Compound	Space group	System	experimental value	Theory	Remark	Result
rhombohedral CuSiO₃ (copper metasilicate)	No. 161	-	-	GGA-PBEsol	-	Hill shear modulus 84.84 GPa; Young's modulus (Voigt–Reuss–Hill average) 227.5 GPa; elastic constant C11 424.9 GPa; elastic constant C12 217.7 GPa; elastic constant C13 127.8 GPa; elastic constant C33 371.9 GPa
SrYMg4Ir2	Amm2	-	-	MACE-MPA-0 (machine-learned potential)	-	Hill shear modulus 31.28 GPa; Young's modulus (Voigt–Reuss–Hill average) 79.37 GPa; VRH Poisson's ratio 0.269; v_L (polycrystal) 4.072 km s⁻¹; polycrystalline shear wave velocity 2.290 km s⁻¹; Debye temperature Θ_D from the average sound velocity 267.1 K
monoclinic NbGa₄O₈	No. 12	-	-	SevenNet-0 (machine-learned potential)	-	Hill shear modulus 51.88 GPa; Young's modulus (Voigt–Reuss–Hill average) 137.5 GPa; VRH Poisson's ratio 0.325; v_L (polycrystal) 6.141 km s⁻¹; polycrystalline shear wave velocity 3.127 km s⁻¹; Debye temperature Θ_D from the average sound velocity 455.3 K
trigonal GaMnMoC	No. 164	-	-	HSE	doubtful	Hill shear modulus 105.7 GPa; Young's modulus (Voigt–Reuss–Hill average) 251.8 GPa; elastic constant C11 262.1 GPa; elastic constant C12 43.94 GPa; elastic constant C13 84.89 GPa; elastic constant C33 278.2 GPa
Cu10AlCo	P-62m	-	-	MACE-MPA-0 (machine-learned potential)	-	Hill shear modulus 47.97 GPa; Young's modulus (Voigt–Reuss–Hill average) 128.5 GPa; elastic constant C11 204.8 GPa; elastic constant C12 120.5 GPa; elastic constant C13 77.92 GPa; elastic constant C33 241.7 GPa
triclinic C₁₆H₂₂Br₆F₂N₂Pb	No. 2	-	-	SevenNet-l3i5+D3(BJ) (machine-learned potential)	-	Hill shear modulus 4.46 GPa; Young's modulus (Voigt–Reuss–Hill average) 12.00 GPa; VRH Poisson's ratio 0.345
tetragonal ordered Sn₀.₂Si₀.₈	No. 141	-	-	DFT-LDA	-	Hill shear modulus 54.27 GPa; Young's modulus (Voigt–Reuss–Hill average) 133.7 GPa; elastic constant C11 163.5 GPa; elastic constant C12 30.66 GPa; elastic constant C13 55.36 GPa
Re3Si2Te6	P-31c	-	-	PET-OMat-S (machine-learned potential)	-	Hill shear modulus 30.79 GPa; Young's modulus (Voigt–Reuss–Hill average) 81.90 GPa; elastic constant C11 119.6 GPa; elastic constant C12 72.21 GPa; elastic constant C13 64.78 GPa; elastic constant C33 90.91 GPa
tetragonal GaHg₂LiTe₄	No. 82	-	-	GGA-PBEsol	-	Hill shear modulus 13.26 GPa; Young's modulus (Voigt–Reuss–Hill average) 35.31 GPa; elastic constant C11 46.34 GPa; elastic constant C12 30.08 GPa; elastic constant C13 28.73 GPa
cubic RhLuLiSb	No. 216	lattice parameters set to LiScRhSb values	-	SevenNet-0 (machine-learned potential)	-	Hill shear modulus 27.28 GPa; Young's modulus (Voigt–Reuss–Hill average) 77.18 GPa; elastic constant C11 160.1 GPa; elastic constant C12 146.1 GPa; elastic constant C44 61.39 GPa; VRH Poisson's ratio 0.415
K2CuCoH6	P-3m1	-	-	GGA-PBEsol	-	Hill shear modulus 16.82 GPa; Young's modulus (Voigt–Reuss–Hill average) 42.48 GPa; elastic constant C11 46.24 GPa; elastic constant C12 14.67 GPa; elastic constant C13 1.58 GPa
rhombohedral HgCd₆Te₇	No. 160	-	-	MACE-MPA-0 (machine-learned potential)	-	Hill shear modulus 12.15 GPa; Young's modulus (Voigt–Reuss–Hill average) 32.52 GPa; elastic constant C11 54.08 GPa; elastic constant C12 25.44 GPa; elastic constant C13 21.28 GPa; elastic constant C33 57.16 GPa
monoclinic Hf₅Al₁₅La₃O₃₇	No. 9	-	-	MACE-MPA-0 (machine-learned potential)	-	Hill shear modulus 63.27 GPa; Young's modulus (Voigt–Reuss–Hill average) 162.5 GPa; VRH Poisson's ratio 0.284; v_L (polycrystal) 6.103 km s⁻¹; polycrystalline shear wave velocity 3.351 km s⁻¹; Debye temperature Θ_D from the average sound velocity 495.2 K
tetragonal CuBa₂LiO₄	No. 123	-	-	MACE-MPA-0 (machine-learned potential)	-	Hill shear modulus 36.16 GPa; Young's modulus (Voigt–Reuss–Hill average) 94.06 GPa; elastic constant C11 170.1 GPa; elastic constant C12 26.00 GPa; elastic constant C13 40.34 GPa; elastic constant C33 153.9 GPa
tetragonal Rh₂V	No. 139	lattice parameters set to CrRh₂ values	-	MACE-MPA-0 (machine-learned potential)	-	Hill shear modulus 105.8 GPa; Young's modulus (Voigt–Reuss–Hill average) 277.9 GPa; elastic constant C11 437.7 GPa; elastic constant C12 122.6 GPa; elastic constant C13 181.3 GPa; elastic constant C33 388.8 GPa
PtN2O2	R-3m	-	-	MACE-MPA-0+D3(BJ) (machine-learned potential)	doubtful: it relaxed to a cell whose proportions differ from the given one's by over 8%	Hill shear modulus 28.65 GPa; Young's modulus (Voigt–Reuss–Hill average) 72.57 GPa; elastic constant C11 193.9 GPa; elastic constant C12 65.00 GPa; elastic constant C13 2.07 GPa; elastic constant C33 54.33 GPa
rhombohedral CsLaSeTe	No. 160	-	-	PET-OMat-S (machine-learned potential)	-	Hill shear modulus 14.84 GPa; Young's modulus (Voigt–Reuss–Hill average) 37.57 GPa; elastic constant C11 48.72 GPa; elastic constant C12 15.54 GPa; elastic constant C13 16.68 GPa; elastic constant C33 45.15 GPa
monoclinic CdZnCo₄Mg₆Si₄	No. 8	-	-	SevenNet-l3i5 (machine-learned potential)	-	Hill shear modulus 45.73 GPa; Young's modulus (Voigt–Reuss–Hill average) 118.6 GPa; VRH Poisson's ratio 0.297; v_L (polycrystal) 5.894 km s⁻¹; polycrystalline shear wave velocity 3.170 km s⁻¹; Debye temperature Θ_D from the average sound velocity 424.3 K
K3OsS4	I4/mmm	-	-	MACE-MPA-0 (machine-learned potential)	doubtful: it relaxed to a cell whose proportions differ from the given one's by over 8%	Hill shear modulus 9.20 GPa; Young's modulus (Voigt–Reuss–Hill average) 24.12 GPa; elastic constant C11 44.43 GPa; elastic constant C12 26.71 GPa; elastic constant C13 12.14 GPa; elastic constant C33 21.46 GPa
Bi2Se2Te	Pm	-	-	GFN1-xTB (tight binding)	-	Hill shear modulus 17.16 GPa; Young's modulus (Voigt–Reuss–Hill average) 45.87 GPa; VRH Poisson's ratio 0.337
cubic Hf₄S	No. 221	-	-	MACE-MPA-0 (machine-learned potential)	-	Hill shear modulus 59.88 GPa; Young's modulus (Voigt–Reuss–Hill average) 158.6 GPa; elastic constant C11 289.8 GPa; elastic constant C12 80.69 GPa; elastic constant C44 40.50 GPa; VRH Poisson's ratio 0.324
monoclinic BiAgBaTe₃	No. 11	-	-	PET-MAD-S 1.6 (machine-learned potential)	-	Hill shear modulus 16.55 GPa; Young's modulus (Voigt–Reuss–Hill average) 42.24 GPa; VRH Poisson's ratio 0.276; v_L (polycrystal) 2.839 km s⁻¹; polycrystalline shear wave velocity 1.580 km s⁻¹; Debye temperature Θ_D from the average sound velocity 160.2 K
hexagonal InSr₂	No. 189	-	-	GGA-PBEsol	-	Hill shear modulus 9.81 GPa; Young's modulus (Voigt–Reuss–Hill average) 25.73 GPa; elastic constant C11 36.53 GPa; elastic constant C12 16.35 GPa; elastic constant C13 19.67 GPa; elastic constant C33 23.76 GPa
UIr2Si2	I4/mmm	-	-	MACE-MPA-0 (machine-learned potential)	-	Hill shear modulus 94.46 GPa; Young's modulus (Voigt–Reuss–Hill average) 242.2 GPa; VRH Poisson's ratio 0.282; v_L (polycrystal) 4.772 km s⁻¹; polycrystalline shear wave velocity 2.629 km s⁻¹; Debye temperature Θ_D from the average sound velocity 342.7 K
Ru4Co2MnNi	Amm2	-	-	PET-OMat-S (machine-learned potential)	-	Hill shear modulus 125.6 GPa; Young's modulus (Voigt–Reuss–Hill average) 316.6 GPa; VRH Poisson's ratio 0.261; v_L (polycrystal) 5.986 km s⁻¹; polycrystalline shear wave velocity 3.406 km s⁻¹; Debye temperature Θ_D from the average sound velocity 489.8 K
monoclinic B₆P₅Sb	No. 8	-	-	PET-OMAD-S (machine-learned potential)	-	Hill shear modulus 115.2 GPa; Young's modulus (Voigt–Reuss–Hill average) 274.7 GPa; VRH Poisson's ratio 0.193; hardness (Vickers, empirical estimate) 17.39 GPa; v_L (polycrystal) 8.940 km s⁻¹; polycrystalline shear wave velocity 5.516 km s⁻¹
trigonal Hg₅MgS₂Te₄	No. 156	-	-	PET-OMat-S (machine-learned potential)	-	Hill shear modulus 12.99 GPa; Young's modulus (Voigt–Reuss–Hill average) 34.81 GPa; elastic constant C11 57.47 GPa; elastic constant C12 26.79 GPa; elastic constant C13 23.45 GPa; elastic constant C33 63.82 GPa
α-yttrium	-	-	shear modulus 25.8 GPa (hcp), Young's modulus 66.3 GPa (hcp, production-grade metal), Poisson's ratio 0.243 (polycrystal, 295 K), longitudinal speed of sound 4280 m/s (α), transverse speed of sound 2420 m/s (α), Debye temperature 214 K (approximate value)	MACE-MPA-0 (machine-learned potential)	-	Hill shear modulus 23.68 GPa; Young's modulus (Voigt–Reuss–Hill average) 60.03 GPa; VRH Poisson's ratio 0.268; v_L (polycrystal) 4.050 km s⁻¹; polycrystalline shear wave velocity 2.281 km s⁻¹; Debye temperature Θ_D from the average sound velocity 236.9 K
tetragonal Pd₂Pt₂Ba₂As₃	No. 119	lattice parameters set to Ba₂Pt₂Pd₂P₃ values	-	PET-MAD-S 1.6 (machine-learned potential)	-	Hill shear modulus 41.97 GPa; Young's modulus (Voigt–Reuss–Hill average) 114.1 GPa; elastic constant C11 184.6 GPa; elastic constant C12 94.67 GPa; elastic constant C13 111.9 GPa; elastic constant C33 225.8 GPa
orthorhombic PdMnLa₄N₄	No. 65	-	-	SevenNet-0 (machine-learned potential)	-	Hill shear modulus 35.67 GPa; Young's modulus (Voigt–Reuss–Hill average) 95.83 GPa; VRH Poisson's ratio 0.343; v_L (polycrystal) 4.587 km s⁻¹; polycrystalline shear wave velocity 2.241 km s⁻¹; Debye temperature Θ_D from the average sound velocity 285.6 K
tetragonal Ni₉PtFe₂	No. 123	-	-	MACE-MPA-0 (machine-learned potential)	-	Hill shear modulus 97.27 GPa; Young's modulus (Voigt–Reuss–Hill average) 253.1 GPa; elastic constant C11 292.9 GPa; elastic constant C12 172.2 GPa; elastic constant C13 168.5 GPa; elastic constant C33 303.5 GPa
Cu2SnSeS2	Cc	-	-	r²SCAN	-	Hill shear modulus 27.85 GPa; Young's modulus (Voigt–Reuss–Hill average) 73.82 GPa; VRH Poisson's ratio 0.325; v_L (polycrystal) 4.582 km s⁻¹; polycrystalline shear wave velocity 2.333 km s⁻¹; Debye temperature Θ_D from the average sound velocity 282.0 K